First-principles data

| compound | symmetry | system | theory | remark | result | measured |
|---|---|---|---|---|---|---|
| Al3As2Sb | P3m1 | +1.5% biaxial strain in the (10-10) plane | DFT (r2SCAN) | without LO-TO splitting | highest zone-center phonon 363 cm⁻¹ | - |
| PbMg2SeTe2 | Cm | using the PbCd2SeTe2 cell parameters | DFT (r2SCAN) | without LO-TO splitting | highest zone-center phonon 273 cm⁻¹ | - |
| GeSi2O6 | C2 | -1.5% biaxial strain in the (001) plane | vdW-DF2 | - | calculated smallest direct gap 4.824 eV | - |
| InBAs2 | P-4m2 | +1.5% biaxial strain in the (001) plane | DFT (LDA) | - | density of states within about 0.2 eV of the Fermi level 0.035 states/eV per atom; energy relative to the unstrained cell 3.661 meV/atom; mean in-plane stress, positive in tension 1.976 GPa | - |
| KSr2AsI2 | P-6m2 | on the lattice of RbSr2AsI2 | HSE06@PBE | - | calculated band gap 1.57 eV | - |
| CdSe | P6_3/mmc | - | LAK | - | volume 24.7 Å³ per atom | CdSe (P63mc): volume 28.05 Å³/atom (diffraction) |
| BaMnPAs | I4/mmm | (110) in-plane biaxial strain of +1.6% | DFT (PBEsol) | doubtful | density of states within about 0.2 eV of the Fermi level 0.396 states/eV per atom; energy relative to the unstrained cell 4.763 meV/atom | - |
| WMoO6 | P21 | - | DFT (r2SCAN) | - | calculated band gap 1.59 eV | - |
| diamond (C) | - | - | WC | - | Poisson's ratio (Hill average) 0.074; Vickers hardness (empirical estimate) 77.03 GPa; longitudinal speed of sound in a polycrystal 17.88 km/s; transverse speed of sound in a polycrystal 12.13 km/s; elastic Debye temperature 2198 K | Poisson's ratio 0.07 (diamond, indenter), hardness 8000 kgf/mm² (diamond), longitudinal speed of sound 18000 m/s (diamond, average value), transverse speed of sound 12.31 km/s (cubic, 298 K, quasi-isotropic), Debye temperature 1850 K (diamond, CVD diamond) |
| ordered Mg0.75Zn0.25O | Pm-3m | - | MACE-MPA-0 (machine-learned potential) | - | volume 9.8 Å³ per atom | - |
| ordered Sc0.5Ga0.25Al0.25N | R3m | - | DFT (LDA) | - | formation energy -1.65 eV per atom | - |
| In5AlP5As | P3m1 | uniaxial [1-100] strain of +1.6% | DFT (PBEsol) | - | mean transverse strain -0.437 % | - |
| TaMo3S6Se2 | Pm | (001) in-plane biaxial strain of +1% | PBE+D3(BJ) | - | longest distance from Ta to its first shell of neighbours 2.570 Å; strain normal to the (001) plane -0.297 % | - |
| Ba2MnMoO6 | Fm-3m | (001) in-plane biaxial strain of +3% | DFT (PBEsol) | - | largest spin moment on one atom 3.834 μB; mean in-plane stress, positive in tension 3.157 GPa | unstrained Ba2MnMoO6 (cubic rock-salt-ordered double perovskite, Fm-3m): ordered moment 4.04 μB (powder, for Mn, neutron diffraction) |
| W2MoSi6 | C2/m | - | PET-MAD-S 1.6 (machine-learned potential) | - | bulk modulus 198 GPa | - |
| Ta2S5 | Cmmm | - | SevenNet-0 (machine-learned potential) | - | formation energy -0.72 eV per atom | - |
| ordered Cd0.25Zn0.75O | P-43m | - | DFT (LDA) | - | shear modulus (Hill average) 28.91 GPa; Young's modulus (Hill average) 81.53 GPa; elastic constant C11 168.4 GPa; elastic constant C12 142.7 GPa; elastic constant C44 49.26 GPa | - |
| Li2ZrMoO6 | R3 | at a pressure of 7.5 GPa | PET-OMAD-S (machine-learned potential) | - | volume 10.0 Å³ per atom | - |
| YLu2F9 | P-3m1 | - | DFT (PBEsol) | doubtful | volume 13.9 Å³ per atom | - |
| SnSiGeO6 | P1 | (001) in-plane biaxial strain of -3% | rev-vdW-DF2 | - | calculated band gap 3.05 eV | - |
| BaSiO3 | Amm2 | - | RPBE | - | electron effective mass 0.42 electron masses | - |
| wurtzite InP | - | - | GW (G0W0@PBE) | - | calculated band gap 1.06 eV | InP (P63mc): band gap 1.42 eV (nanostructure, 300 K, photoluminescence) |
| In2GaPAs2 | Imm2 | - | PET-OMat-S (machine-learned potential) | - | volume 26.5 Å³ per atom | - |
| TiSn2S3Se3 | P3m1 | (0001) in-plane biaxial strain of -2.4% | r2SCAN+D3(BJ) | - | strain normal to the (0001) plane 1.646 % | - |
| TiNbRu2 | P4/mmm | - | MS2 | - | formation energy -0.50 eV per atom | - |
| Rb2LiCrF6 | Fm-3m | - | PBE+U | - | magnetic moment 0.30 μB per atom | - |
| In3AlP4 | P3m1 | - | SevenNet-l3i5+D3(BJ) (machine-learned potential) | - | bulk modulus 64 GPa | - |
| Lu4RuAuAg2 | R-3m | - | DFT (PBEsol) | - | volume 20.2 Å³ per atom | - |
| TaN | P-6m2 | using the VN cell parameters | LAK | - | density of states within about 0.2 eV of the Fermi level 0.046 states/eV per atom | - |
| ordered Ge0.9Si0.1 | R3m | (0001) in-plane biaxial strain of +2.4% | Tersoff (force field) | - | volume 23.2 Å³ per atom | - |
| Ti3Pt3GeSi2 | P-62m | - | DFT (PBE) | - | volume 15.5 Å³ per atom | - |
| thiospinel Co3S4 | - | - | DFT (PBEsol) | doubtful | lowest optical phonon at the zone centre (negative if imaginary) 47.83 cm⁻¹ | - |